First-principles data

wurtzite CdSe
functional: PBE
volume: 29.8 Å³ per atom
expt.: volume 28.05 Å³/atom (diffraction)

Cd2Zr in Fd-3m
functional: PET-OMat-S (machine-learned potential)
volume: 21.7 Å³ per atom

B3 BeSe
functional: PBEsol+D3
volume: 16.6 Å³ per atom

Al3CrO6 in R3, at 1.5 GPa
functional: PBE
volume: 9.0 Å³ per atom

Al6AsP5 in C222
functional: PET-OMAD-S (machine-learned potential)
volume: 20.8 Å³ per atom

O2Sn in R32
functional: rigid-ion Morse (force field)
volume: 29.0 Å³ per atom
expt.: O2Sn (P42/mnm): volume 11.91 Å³/atom (diffraction)

CrN3SiZr in P3m1
functional: PBE
volume: 9.6 Å³ per atom

NbPtSSe3 in P3m1
functional: PBE+D3(BJ)
volume: 20.4 Å³ per atom

Ge3SiSn6 in R3m, +0.8% biaxial strain parallel to (0001)
functional: PBE
volume: 31.4 Å³ per atom

cubic perovskite AgF3Ni
functional: PBEsol
remark: doubtful
volume: 11.8 Å³ per atom

Ba2ZnTeO6 in Fm-3m, -1% biaxial strain in the (001) plane
functional: PET-OMAD-S (machine-learned potential)
volume: 13.6 Å³ per atom

O3PbZr in P4mm
functional: PBE
volume: 15.1 Å³ per atom
expt.: O3PbZr (Pbam): volume 14.27 Å³/atom (100 K, diffraction)